Computed values

rhombohedral bismuth titanium oxide BiTiO3 [R-3c, rhombohedral] / PBEsol / enthalpy of formation -2.1 eV per atom
rhombohedral Al2PAs [R3m, rhombohedral] / HSE03 / computed electronic band gap 1.9 eV
BaCaHf2O6 [P4/mmm] / r2SCAN / frequency of the lowest Γ-point optical mode (negative values denote imaginary frequencies) -131.3 cm^-1
monoclinic LiScAs2O7 [C2, monoclinic], under uniaxial strain of +1.2% in the [100] direction / PET-OMAD-S (machine-learned potential) / V/N 13 Å³ per atom
rock-salt RbBr [Fm-3m], +1% biaxial strain in the (001) plane / SevenNet-l3i5 (machine-learned potential) / strain energy 0.736 meV per atom / ⟨σ∥⟩ (tension positive) 0.262 GPa
CsCl-type CsH [Pm-3m] / PBE+D3(BJ) / mh* (harmonic average over directions) 0.508 m_0
cubic double perovskite Sr2CdWO6, P = 2 GPa / LDA / mh* (harmonic average over directions) 0.601 m_0
LiCaGaP2 [I-4m2] / PBEsol / mh* (harmonic average over directions) 0.382 m_0 / c11 147.0 GPa / c12 14.23 GPa / c13 26.67 GPa / c33 118.0 GPa
rhombohedral gallium aluminum oxide GaAlO3 [R3c, rhombohedral] / PBE / V/N 9 Å³ per atom
double perovskite Cs2AgInBr6 / PBE+D3(BJ) / V/N 34 Å³ per atom
monoclinic TaNb7C4N4 [C2, monoclinic], +2.4% (001) biaxial strain / r2SCAN / V/N 12 Å³ per atom
YAl2GaO6 [R3] / r2SCAN / enthalpy of formation -3.1 eV per atom
hexagonal Pd4GeTi [P-6m2, hexagonal], P = 3 GPa / PBE / computed electronic band gap 0.0 eV
tetragonal Hg2GeSe4 [I-4, tetragonal] / PET-OMAD-S (machine-learned potential) / V/N 26 Å³ per atom; vs observed: volume 25.87 Å³/atom (150 K, diffraction)
NaCuI2O6 [Pc] / MACE-MPA-0 (machine-learned potential) / V/N 19 Å³ per atom
tetragonal strontium zinc nitride Sr2ZnN2 [I4/mmm, tetragonal], +2% (100) biaxial strain / PBEsol (remark: without LO-TO splitting) / highest phonon wavenumber at q = 0 (without LO–TO splitting) 631 cm^-1